Calculated properties

1. MnFe$_{2}$O$_{4}$ (manganese ferrite) [R3m]: r2SCAN+U volume per atom 11.0 Å³ per atom [measured: MnFe2O4 (Fd-3m): volume 10.96 Å³/atom (diffraction)]
2. BaErAgSe$_{3}$ [Cmcm]: DFT-r2SCAN crystal density 6.70 g cm⁻³, energy relative to the most stable decomposition products -13 meV atom⁻¹
3. BaYCuTe3 [Cmcm]: DFT-r2SCAN crystal density 5.90 g cm⁻³, energy relative to the most stable decomposition products -29 meV atom⁻¹, E$_{coh}$ 4.29 eV per atom
4. MgMn$_{3}$CoNi$_{3}$ [R-3m]: DFT-r2SCAN highest magnetic moment on any atom 3.55 μ_B, volume magnetization μ$_{0M}$ 1.65 T, Fermi-level spin polarization magnitude 99 %, ferromagnetic stabilization energy relative to the lowest competing magnetic order 113 meV per magnetic atom
5. RbSnI$_{3}$ (rubidium tin iodide) [P2$_{1}$3]: r2SCAN+rVV10 E$_{f}$ -0.95 eV per atom
6. RbTiCl$_{3}$ [P-6m2]: r2SCAN+rVV10 compression modulus 26 GPa
7. CrO2 [C2/m]: r2SCAN+U highest magnetic moment on any atom 1.99 μ_B, volume magnetization μ$_{0M}$ 0.78 T, Fermi-level spin polarization magnitude 100 %, ferromagnetic stabilization energy relative to the lowest competing magnetic order 35 meV per magnetic atom [measured: CrO2 (P42/mnm): saturation magnetisation 0.647 T (298 K)]
8. Tl$_{2}$Pb$_{3}$Se$_{4}$ [P-3m1]: DFT-r2SCAN volume per atom 30.7 Å³ per atom
9. Sr4Hg5O8I2 [C2/m]: DFT-r2SCAN crystal density 6.92 g cm⁻³, energy relative to the most stable decomposition products 55 meV atom⁻¹, E$_{coh}$ 3.39 eV per atom
10. RbBrCl$_{2}$ [P4/mmm]: DFT-r2SCAN E$_{f}$ -1.19 eV per atom [measured: RbBrCl2 (phase not stated): formation enthalpy -116.2 kcal/mol, or -1.26 eV/atom (298 K)]
11. KFePdF$_{6}$ [Pnma]: r2SCAN+U crystal density 3.85 g cm⁻³, energy relative to the most stable decomposition products 22 meV atom⁻¹
12. K2PdC2 [P-3m1]: DFT-r2SCAN crystal density 2.91 g cm⁻³, energy relative to the most stable decomposition products -25 meV atom⁻¹, E$_{coh}$ 4.27 eV per atom